First-principles data

| Formula | Space group | Case | measured | Method | Volume [Å³ per atom] |
|---|---|---|---|---|---|
| TaAgO3 | C2/m | 3 GPa | TaAgO3 (R3c) at ambient pressure: volume 12.10 Å³/atom (diffraction) | DFT (PBEsol) | 12.6 |
| Ru2Pu | Fd-3m | - | volume 17.38 Å³/atom (diffraction) | PET-OMat-S (machine-learned potential) | 17.5 |
| Sn2SrSe3 | Immm | - | - | DFT (PBEsol) | 27.8 |
| Ag8SiGe3S12 | P1 | - | - | SevenNet-l3i5+D3(BJ) (machine-learned potential) | 21.1 |
| Ga3Al3Sb4As2 | P3m1 | - | - | PET-OMat-S (machine-learned potential) | 27.9 |
| L12 SnNi3 | - | under biaxial strain of +0.5% in the (001) plane | unstrained SnNi3 (Pm-3m): volume 13.03 Å³/atom (diffraction) | optB88-vdW | 13.1 |
| CoRuZrGe | F-43m | - | - | DFT (PBEsol) | 14.3 |
| Cd5SrSe6 | C2/m | - | - | DFT (r2SCAN) | 24.3 |
| CuUCsSe3 | Cmcm | under biaxial strain of +1% in the (100) plane | unstrained CuUCsSe3 (Cmcm): volume 29.22 Å³/atom (153 K, diffraction) | SevenNet-l3i5 (machine-learned potential) | 30.6 |
| Y3Sb2Te | P-3m1 | - | - | DFT (PBEsol) | 28.5 |
| CsRbCu4Cl4I2 | Pm | - | - | PET-MAD-S 1.6 (machine-learned potential) | 28.1 |
| Ruddlesden-Popper Ti2Ca3O7 | - | 5 GPa | - | DFT (PBEsol) | 11.4 |
| Mg4RbSb3 | P4/mmm | +1% uniaxial deformation along [001] | - | SevenNet-0 (machine-learned potential) | 32.3 |
| GaIn5As3Sb3 | Pmm2 | - | - | SevenNet-l3i5 (machine-learned potential) | 31.9 |
| PtAu4Cu3 | Pmmm | - | - | HISS | 15.2 |
| Pd3EuB | Pm-3m | - | volume 14.78 Å³/atom (diffraction) | MACE-MPA-0 (machine-learned potential) | 16.5 |
| GeSi4C2 | R3m | under biaxial strain of +0.5% in the (0001) plane | - | PET-OMAD-S (machine-learned potential) | 14.4 |
| Pd6Si | P4/mmm | - | - | PET-OMat-S (machine-learned potential) | 15.4 |
| orthorhombic Al6Mn | - | -2.25% uniaxial deformation along [001] | - | hybrid DFT (HSE06) | 14.8 |
| InLaOSe2 | Aem2 | - | - | MACE-MPA-0 (machine-learned potential) | 23.3 |
| TaMoTiO6 | P-31c | +3% uniaxial deformation along [11-20] | - | DFT (PBEsol) | 11.1 |
| epsilon1-Cu3Ge | Pmmn | +1% uniaxial strain along [100] | - | DFT (PBEsol) | 12.3 |
| CoBaO2H | P4/mmm | - | - | SCAN+rVV10 | 11.7 |
| NbMn2Te6 | C2/m | -1.6% biaxial strain in the (010) plane | - | rVV10 | 25.9 |
| In6CoLa | P4/mmm | - | - | rev-vdW-DF2 | 24.3 |
| beta-MoB2 | R-3m | - | MoB2 (P6/mmm): volume 8.36 Å³/atom (diffraction) | PET-OMat-S (machine-learned potential) | 9.2 |
| Pb3GaIr4La2 | P-4m2 | - | - | DFT (PBEsol) | 21.8 |
| VNi2Ga | P4/mmm | - | VNi2Ga (Fm-3m): volume 12.23 Å³/atom (diffraction) | DFT (r2SCAN) | 11.8 |
| SrPdBr6 | R-3 | - | - | hybrid DFT (HSE06) | 31.2 |
| FeMnSr3O7 | Cmmm | - | - | DFT (PBEsol) | 11.9 |
| In3Ga4P3Sb4 | R3m | +2.25% uniaxial strain along [0001] | - | PET-MAD-S 1.6 (machine-learned potential) | 27.9 |
| Ba3Ta2CrO9 | P-3m1 | - | - | MACE-MPA-0 (machine-learned potential) | 14.0 |